Computed values

[DFT-LDA] VMo₂Si₃C₆ (P3m1): density of states within about 0.4 eV of the Fermi level = 0.463 states/eV per atom
[BLYP] ZrTiCo₄ (F-43m) (remark: doubtful: it includes the strain energy of another functional's geometry): formation energy = -0.28 eV/atom
[SevenNet-0 (machine-learned potential)] BaSrCu6Si2 (P-4m2), 1 + 1 superlattice: formation energy = -0.23 eV/atom
[DFT (PBEsol)] Sc₃ZnN (Pm-3m): formation energy = -1.04 eV/atom
[TASK] Al₂SeS (Cmmm), 1 + 1 superlattice: hole mass (harmonic mean over directions) = 0.280 m_e
[DFT (PBEsol)] LiNbFeSn (F-43m): volume = 14.1 Å³/atom
[r2SCAN meta-GGA] MgHfNbC (P2/m), 1 + 1 superlattice: formation energy = -0.45 eV/atom
[r2SCAN meta-GGA] Ti₂TaVN₂ (P4mm): volume = 11.9 Å³/atom
[AM05] Ir₂Sn₂SeS (Pc), 2 + 2 superlattice (remark: doubtful): hole mass (harmonic mean over directions) = 0.346 m_e
[optB88-vdW] Ag₂SnAsS₄ (P1): density of states within about 0.4 eV of the Fermi level = 0.387 states/eV per atom
[WC] galena (PbS) (Fm-3m): volume = 26.1 Å³/atom [experiment: volume = 26.06 Å³/atom (250 K, diffraction)]
[TM] LaAg2AlIn (I4mm), 1 + 1 superlattice: formation energy = -0.30 eV/atom
[r2SCAN meta-GGA] Zn₂Ga₂O₅ (R3m): volume = 11.0 Å³/atom
[DFT-LDA] MgSnSi₂O₆, two-dimensional crystal (remark: doubtful): electron affinity = 1.15 eV
[DFT (PBEsol)] TiCoNiAl2 (Pm), 1 + 1 superlattice: volume = 13.1 Å³/atom
[PET-MAD-S 1.6 (machine-learned potential)] Li₄AgAuSb₂ (P-4m2), 2 + 2 superlattice: volume = 17.8 Å³/atom